Computed values

hybrid DFT (HSE06) gives LaIn2Al2 (space group I4/mmm) a V/N of 24.3 A^3/atom.
DFT (PBEsol) predicts that Ba2NiSbO6 (space group Fm-3m) has a V/N of 12.7 A^3/atom.
DFT (r2SCAN) predicts that AuHg2BSe2S2 (space group Pmn21) has a V/N of 22.6 A^3/atom.
DFT (LDA) gives La2Se2Po (space group C2/m) a V/N of 32.0 A^3/atom.
DFT (r2SCAN) gives Mg5ZnTe6 (space group P-31m) (+1% uniaxial strain parallel to [0001]) a V/N of 26.1 A^3/atom.
GAM gives BaV2O6 (space group C2/m) a V/N of 18.4 A^3/atom.
DFT (PBEsol) gives MgO (space group R-3m) a V/N of 9.4 A^3/atom. In experiments on MgO (Fm-3m), the volume is 9.28 Å³/atom (77 K, diffraction).
DFT (r2SCAN) predicts that Ga5AlN4Sb2 (space group P3m1) has a V/N of 16.7 A^3/atom.
DFT (PBEsol) predicts that ordered Mg0.2Hg0.8Te (space group I-4m2) has a V/N of 34.3 A^3/atom.
hybrid DFT (HSE06) predicts that Zr2Ta2CoIrSi4 (space group C222) (remark: doubtful) has a V/N of 16.3 A^3/atom.
DFT (r2SCAN) gives MgSe2 (space group Pnnm) a V/N of 23.1 A^3/atom.
DFT (r2SCAN) predicts that Cd2Pb2SeS3 (space group C2) has a V/N of 24.0 A^3/atom.
DFT (PBEsol) gives AgCu2Al (space group P4/mmm) a V/N of 13.4 A^3/atom.
hybrid DFT (HSE06) predicts that HgO2 (space group Pa-3) (external pressure of 5 GPa) has a V/N of 13.1 A^3/atom. In experiments on HgO2 (Pbca) at ambient pressure, the volume is 14.62 Å³/atom (diffraction).
DFT (PBEsol) gives MgBeSi2As4 (space group I-4) a V/N of 21.0 A^3/atom.
r²SCAN+D3(BJ) predicts that SbGaSe2Te (space group Cm) has a V/N of 26.8 A^3/atom.
PET-MAD-S 1.6 (machine-learned potential) gives CuInS2 (space group P3m1) a V/N of 19.2 A^3/atom. Measurements on CuInS2 (I-42d) find a volume of 21.20 Å³/atom (diffraction).
optB86b-vdW predicts that Al3BN2As2 (space group P3m1) has a V/N of 14.2 A^3/atom.
BEEF-vdW predicts that BaTaN2 (space group R-3m) has a V/N of 14.7 A^3/atom.
r²SCAN+rVV10 gives SrCaPt2Zn (space group Imm2) a V/N of 21.8 A^3/atom.
TM predicts that InPS2Se2 (space group C2) has a V/N of 25.5 A^3/atom.
DFT (PBEsol) gives Sc4HfTiIr6 (space group C2/m) (ε_biax = +1% in the (100) plane) a V/N of 16.3 A^3/atom.
hybrid DFT (HSE06) gives Ir4NiSi2 (space group R-3m) a V/N of 13.4 A^3/atom.
CHGNet 0.3.0+D3(BJ) (machine-learned potential) predicts that HfZr4S3Se7 (space group P3m1) (+3% uniaxial strain along [11-20]) has a V/N of 24.0 A^3/atom.